Computed values

crystal & space group & case & theory & remark & polycrystalline longitudinal elastic wave velocity vl [km s⁻¹] & shear sound speed (polycrystalline) [km s⁻¹] & Debye temperature derived from elastic moduli [K] & measured \\
\hline
Co3Fe intermetallic & Pm-3m, cubic & - & SevenNet-0 (machine-learned potential) & - & 5.519 & 2.338 & 351.8 & - \\
wurtzite silicon carbide & - & - & PBE+D4 & - & 12.17 & 7.750 & 1167 & SiC (3C, F-43m): Debye temperature = 1200 K; SiC (phase not stated): longitudinal speed of sound = 11.94 km/s (ceramic, sintered, 3.16 g/cm3), transverse speed of sound = 7.6 km/s (macroscopically isotropic) \\
Ti4C3N & Pm-3m, cubic & - & PET-OMAD-S (machine-learned potential) & - & 9.701 & 5.696 & 881.0 & - \\
B3 beryllium selenide & - & - & MACE-MPA-0 (machine-learned potential) & - & 6.008 & 3.376 & 428.6 & - \\
rock-salt lithium iodide & - & - & MACE-MPA-0 (machine-learned potential) & - & 2.979 & 1.740 & 189.8 & longitudinal speed of sound = 2.846 km/s (isotropic speed), transverse speed of sound = 1.608 km/s (isotropic speed), Debye temperature = 177 K (NaCl structure, 298 K, from elastic constants, from room-temperature elastic constants) \\
B2 NiAl & Pm-3m & - & CHGNet 0.3.0 (machine-learned potential) & - & 5.655 & 1.951 & 288.2 & - \\
RhCo3 intermetallic & Pm-3m, cubic & - & MACE-MPA-0 (machine-learned potential) & - & 5.870 & 3.305 & 478.4 & - \\
zirconium carbide (ZrC) & Fm-3m, cubic & lattice fixed to that of TaC & PET-OMat-S (machine-learned potential) & - & 9.577 & 5.543 & 818.2 & unstrained ZrC (NaCl type, Fm-3m): Debye temperature = 649 K (calorimetric) \\
cobalt thallium nitride (Co3TlN) & Pm-3m, cubic & - & PET-OMat-S (machine-learned potential) & - & 5.031 & 2.606 & 381.8 & - \\
titanium arsenide (TiAs) & Fm-3m, cubic & - & DFT (PBE) & - & 5.828 & 3.240 & 413.9 & - \\
cubic barium titanate & Pm-3m, cubic & at 4 GPa & MACE-MPA-0 (machine-learned potential) & - & 7.516 & 4.329 & 611.5 & BaTiO3 (P4mm) at ambient pressure: longitudinal speed of sound = 5.65 km/s (293 K, sample density 5.5 g/cm3), transverse speed of sound = 3.03 km/s (293 K, sample density 5.5 g/cm3) \\
cesium strontium fluoride (CsSrF3) & Pm-3m, cubic & - & PET-MAD-S 1.6 (machine-learned potential) & - & 4.138 & 2.267 & 270.2 & - \\
zinc-blende Si0.5Ge0.5 & - & - & DFT (PBE) & - & 6.244 & 3.833 & 449.9 & - \\
YZn & R-3m & - & DFT (PBEsol) & - & 4.032 & 2.123 & 244.6 & YZn (Pm-3m): Debye temperature = 306.8 K (single crystal, from elastic constants, single-crystal elastic constants) \\
calcium tantalum oxide (Ca3TaO4) & Pm-3m, cubic & lattice fixed to that of Ca3VO4 & PET-OMat-S (machine-learned potential) & - & 5.462 & 3.240 & 451.4 & - \\
zinc-blende AlP & F-43m & on the lattice of GaP & GFN1-xTB (tight binding) & - & 6.963 & 4.086 & 477.5 & unstrained AlP (F-43m): Debye temperature = 687 K (300 K) \\
NaTl-type lithium aluminide & - & - & PET-OMAD-S (machine-learned potential) & - & 7.096 & 4.248 & 558.2 & - \\
rock-salt germanium monosulfide & Fm-3m, cubic & - & MACE-MPA-0 (machine-learned potential) & - & 5.161 & 2.743 & 334.5 & - \\
Nowotny–Juza lithium zinc arsenide & - & - & MACE-MPA-0 (machine-learned potential) & - & 4.766 & 2.667 & 337.9 & - \\
FeSiAs & F-43m & - & MACE-MPA-0 (machine-learned potential) & - & 4.401 & 1.175 & 165.5 & - \\
germanium dioxide (GeO2) & Pa-3, cubic & - & PET-OMAD-S (machine-learned potential) & - & 8.322 & 4.763 & 765.8 & GeO2 (amorphous): longitudinal speed of sound = 3.61 km/s (290 K); GeO2 (rutile, P42/mnm): transverse speed of sound = 4.9 km/s (298 K), Debye temperature = 773.3 K (293 K, from elastic constants, Hill average of single-crystal elastic constants, ultrasonic pulse) \\
HfCuAl intermetallic & F-43m, cubic & - & DFT (PBEsol) & doubtful & 5.175 & 2.806 & 360.2 & - \\
NiCu2 intermetallic & Fm-3m, cubic & - & PET-OMat-S (machine-learned potential) & - & 4.388 & 1.647 & 233.3 & - \\
gold aluminum chromium sulfide (AuAlCr4S8) & F-43m, cubic & - & MACE-MPA-0 (machine-learned potential) & - & 5.474 & 2.716 & 343.3 & - \\
ordered AlP0.5As0.5 & Cm, monoclinic & - & DFT (PBE) & - & 6.647 & 3.801 & 447.8 & - \\
Zr3Sc & Pm-3m & on the lattice of CeZr3 & MACE-MPA-0 (machine-learned potential) & - & 4.288 & 2.366 & 270.4 & - \\
ordered Hf0.75Zr0.25C & Pm-3m, cubic & - & MACE-MPA-0 (machine-learned potential) & - & 7.072 & 4.263 & 601.1 & - \\
rock-salt GeSe & Fm-3m & - & DFT-LDA & - & 4.880 & 3.011 & 358.4 & - \\
AuGa2 & Fm-3m & - & PET-OMat-S (machine-learned potential) & - & 3.365 & 1.397 & 173.8 & Debye temperature = 196 K (fluorite) \\
MgIn3 intermetallic & I4/mmm, tetragonal & - & DFT-LDA & - & 2.978 & 1.111 & 130.9 & - \\
copper (Cu) & Fm-3m, cubic & - & GFN1-xTB (tight binding) & - & 3.562 & 1.527 & 213.3 & longitudinal speed of sound = 4.76 km/s (293 K, ultrasonic), transverse speed of sound = 2325 m/s (fcc), Debye temperature = 315 K (fcc) \\
C15 NaPt2 & - & - & optB88-vdW & - & 4.206 & 2.370 & 298.8 & - \\